Computed values

DFT (PBEsol) gives C2Nb3 (C2/m) a Debye temperature from elastic constants of 579.5 K.
HSE06 hybrid DFT predicts that CaFePtSi2 (I-4m2) has a min. optical phonon freq. at Γ (imag. as negative) of 172.5 cm^-1.
DFT (PBEsol) predicts that Ag2Cu3Ge (R-3m) has a mean density of states in a window of roughly ±0.2 eV centred on EF of 0.313 states/eV per atom, a direction-averaged Drude plasma frequency of 6.322 eV, an ωp (basal plane) of 5.799 eV, a bare c-axis plasma frequency ωp,c of 7.255 eV, a direction-averaged ρλ of 10.53 10⁻¹⁶ Ω m² and a ρ0λ within the basal plane of 12.60 10⁻¹⁶ Ω m².
As measured, O3Re (Pm-3m) has a plasma energy of 5.5 eV (by Drude analysis of optical data, on a bulk sample). r2SCAN+D3(BJ)-ATM predicts that cubic O3Re (+1.5% uniaxial strain along [111], other dimensions held) has a mean density of states in a window of roughly ±0.2 eV centred on EF of 0.219 states/eV per atom, an avg. Fermi velocity vF of 8.747 10⁵ m/s, a direction-averaged Drude plasma frequency of 5.794 eV, an ωp (basal plane) of 5.766 eV, a bare c-axis plasma frequency ωp,c of 5.850 eV and a direction-averaged ρλ of 13.12 10⁻¹⁶ Ω m².
rVV10 predicts that In3La3Rh2 (P-62m) (on the lattice of Sc3Rh2In3) has a mean density of states in a window of roughly ±0.2 eV centred on EF of 0.730 states/eV per atom.
HSE06 hybrid DFT gives Pt3Ta4 (P6/mmm) a calculated band gap of 0.00 eV.
DFT (PBEsol) gives AsNbP2Ta2 (Amm2) a heat of formation of -0.92 eV per atom.
MS1 predicts that ordered CdSe0.5Te0.5 (I-42d) (at 2 GPa) has a volume of 30.7 Å³ per atom.
MS2 gives CuV (P4/mmm) (on the lattice of VPt) a calculated band gap of 0.00 eV.
HSE06 hybrid DFT gives AlSb2Zr (Amm2) a calculated band gap of 0.00 eV.
SCAN predicts that ordered Hf1.5Zr0.5Al (P-3m1) has a mean density of states in a window of roughly ±0.2 eV centred on EF of 0.840 states/eV per atom.
When Ga2S3 (Cc) is measured, the volume is 21.34 Å³/atom (294 K, diffraction). MACE-MPA-0+D3(BJ) (machine-learned potential) predicts that Ga2S3 (C2/m) has a volume of 22.3 Å³ per atom.
r2SCAN+D3(BJ)-ATM+SOC predicts that Al2AuIS3 (Cm) has a calculated band gap of 1.64 eV.
r2SCAN meta-GGA predicts that Cu2S3Si (Cmc21) (+1% uniaxial strain along [100]) has a maximum first-shell Si–neighbour separation r_max of 2.249 Å and a mean ε_trans of -0.276 %.
Experimentally, unstrained SnS (orthorhombic layered, Pnma) has a band gap of 1.15 eV (80 K, optical absorption). DD-RSH-CAM predicts that α-SnS (Pnma) (+2% biaxial strain in the (100) plane) (remark: doubtful: the result may owe much to the strain of another method's geometry) has a calculated band gap of 1.59 eV.
Stillinger-Weber (force field) gives ordered Hg0.2Zn0.8S0.2Te0.8 (R3m) a second-order elastic constant C44 of 20.51 GPa, a Poisson's ratio (Voigt–Reuss–Hill average) of 0.340, a polycrystalline P-wave velocity of 3.819 km s⁻¹, a transverse elastic wave velocity in the polycrystal of 1.879 km s⁻¹ and a Debye temperature from elastic constants of 208.5 K.
r2SCAN+SOC predicts that CsInS2 (C2/c) has a heat of formation of -1.16 eV per atom.
SevenNet-0 (machine-learned potential) gives Ag2BaSeSiTe3 (Cm) a bulk modulus B of 32 GPa.
HSE06 hybrid DFT gives HfSn3S8 (R-3m) a calculated minimum direct energy gap of 1.736 eV.
HSE06 hybrid DFT predicts that Cu3S2TaTe2 (Cmm2) (+3% uniaxial strain along [010]) has a calculated minimum direct energy gap of 2.599 eV.
PET-OMAD-S (machine-learned potential) gives AgIrSi2Zn4 (P-6m2) a heat of formation of -0.07 eV per atom.
PET-OMAD-S (machine-learned potential) gives AlKS2 (P-4m2) (remark: without LO-TO splitting) a highest Γ-point phonon frequency of 475 cm^-1.
r2SCAN+D3(BJ) predicts that ordered ZrS0.5SeTe0.5 (Cm) (-1% uniaxial strain along [010]) has a min. optical phonon freq. at Γ (imag. as negative) of 64.68 cm^-1.
r2SCAN meta-GGA predicts that Ti3AlC (Pm-3m) (+1.2% biaxial strain in the (001) plane) has a min. optical phonon freq. at Γ (imag. as negative) of 214.1 cm^-1.